First-principles data

We ran LAK on O₃PdSr₂ (space group Immm, #71) (remark: doubtful: it includes the strain energy of another functional's geometry) and found that its ΔH_f is -2.35 eV/atom.
When ordered In₀.₂Ga₀.₂Al₀.₆Sb (space group R3m, #160) (R3m order with 21% unlike pairs) is calculated with r²SCAN, the cell volume per atom is 30.5 Å³/atom.
When Ti2Ru3IrCo2 (space group Pmm2) is calculated with PBEsol, the magnetization M is 0.02 μ_B/atom.
We ran TM on Ag₅AuCu₂ (space group Amm2, #38) and found that its mean density of states in a window of roughly ±0.4 eV centred on E_F is 0.277 states/eV per atom.
When Sn2TiO4 (space group P42/mbc) (+3% uniaxial strain along [110], other dimensions held) is calculated with HSE06, the calculated band gap is 2.06 eV. As measured, unstrained Sn2TiO4 (P42/mbc) has a band gap of 1.5 eV (powder, surface photovoltage spectroscopy).
When BaSn₂ (space group Pnma, #62) is calculated with B3LYP, the cell volume per atom is 39.8 Å³/atom. Experimentally, BaSn2 (P-3m1) has a volume of 34.65 Å³/atom (293 K, diffraction).
We ran PBEsol on AsGa₃PSb (space group P3m1, #156) (+2% uniaxial strain along [0001]) and found that its cell volume per atom is 24.0 Å³/atom.
When GeHfO₃ (space group R3m, #160) is calculated with r²SCAN0, the calculated band gap is 5.71 eV.